With DFT (r2SCAN), we obtain for MgAu2Zn (P4/mmm) a 300 K lattice-scattering resistivity in the basal plane of 8.029 μΩ cm, an e-ph resistivity at 300 K (I ∥ c) of 8.043 μΩ cm, an electron-phonon coupling constant λ of 0.509 and an average distance an electron travels between collisions at 300 K of 12.19 nm.

Calculations on HPbSeCl (C2/m) with HSEsol yield a calculated electronic band gap of 2.35 eV.

Calculations on Nb2MoSi6 (C222) with DFT (r2SCAN) yield a volume of 14.1 Å³ per atom.

Calculations on AuSbSe2 (R-3m) with DFT (r2SCAN) yield a calculated density of 8.553 g cm⁻³, a mean nearest-neighbour distance of 2.826 Å, a unit-cell edge length a of 4.087 Å, a cell length c of 19.19 Å and an average distance from the Au site to its 6 nearest neighbors of 2.801 Å.

With HISS, we obtain for YbNi4Cd (F-43m) (-3% biaxial strain in the (111) plane, other dimensions held) a DOS near EF (about ±0.2 eV) of 0.450 states/eV per atom, an energy difference ΔE with respect to the unstrained lattice of 25.26 meV atom⁻¹ and an average in-plane stress (tensile positive) of -10.55 GPa.

With MS-B86bl, we obtain for AuCu4In3 (Pmm2) a DOS near EF (about ±0.4 eV) of 0.396 states/eV per atom.

Calculations on Sc4Se3STe2 (C2) with PET-MAD-S 1.6 (machine-learned potential) yield an E_form of -1.81 eV per atom.

Calculations on Y3LuZn2In2 (I4mm) with SevenNet-l3i5 (machine-learned potential) (remark: doubtful: it relaxed to a cell whose proportions differ from the given one's by over 8%) yield a volume of 24.6 Å³ per atom.

Calculations on ScPdAgZn (F-43m) with DFT (PBEsol) yield a Debye temperature from elastic constants of 245.9 K.

Calculations on ZrNiCu4 (F-43m) (on the lattice of ZrAuCu4) with DFT (r2SCAN) yield an electron-phonon coupling constant λ of 0.151 and an average distance an electron travels between collisions at 300 K of 10.99 nm.

Calculations on YO2 (P-1) with DFT (r2SCAN) (remark: without LO-TO splitting) yield a highest phonon wavenumber at q = 0 (without LO–TO splitting) of 1024 1/cm.

With DFT (r2SCAN), we obtain for BaAlGaO4 (P1) (remark: doubtful) a harmonic mean of the directional hole effective masses of 4.476 m_0.

With r²SCAN+D3(BJ), we obtain for SrZnNBr (R-3m) a mean clamped-ion dielectric constant of 5.870 and an orientationally averaged refractive index in the long-wavelength limit of 2.423.

Calculations on ordered Sn0.5Si0.125Ge0.375 (Pmm2) with DFT (PBEsol) yield a volume of 28.1 Å³ per atom.

Calculations on Fe3Ge (Fm-3m) (+1.2% uniaxial strain along [111]) with MACE-MPA-0 (machine-learned potential) yield a volume of 12.1 Å³ per atom. In the lab, unstrained Fe3Ge (P63/mmc) shows a volume of 12.21 Å³/atom (diffraction).

With optPBE-vdW, we obtain for SrPbCu2O2S2 (P3m1) a volume of 19.0 Å³ per atom.

Calculations on tungsten dinitride (WN2) (P-6m2) (-2.4% biaxial strain in the (10-10) plane) with r²SCAN+SOC yield a calculated electronic band gap of 1.00 eV.

Calculations on CdSb-type zinc monoarsenide (-1.6% uniaxial strain along [010]) with DFT (r2SCAN) yield a distance from arsenic to the furthest atom in its first coordination sphere of 2.665 Å and an average lateral strain of 0.415 %.

Calculations on LiPbNO (R3m) with SevenNet-l3i5 (machine-learned potential) yield an E_form of -0.40 eV per atom.

With DFT (PBEsol), we obtain for V2IrC (R3m) (+0.5% uniaxial strain along [11-20]) a volume of 11.2 Å³ per atom.

With WC, we obtain for Nb5Sn (P2/m) a DOS near EF (about ±0.4 eV) of 0.869 states/eV per atom.

With SevenNet-l3i5 (machine-learned potential), we obtain for V2Al3 (C2/m) (remark: doubtful: it relaxed to a cell whose proportions differ from the given one's by over 8%) a volume of 14.3 Å³ per atom.

With DFT (r2SCAN), we obtain for CaZrP2O8 (P-3m1) a volume of 13.2 Å³ per atom.

Calculations on Ni5PtB6 (Cm) with DFT (r2SCAN) yield a volume of 9.2 Å³ per atom.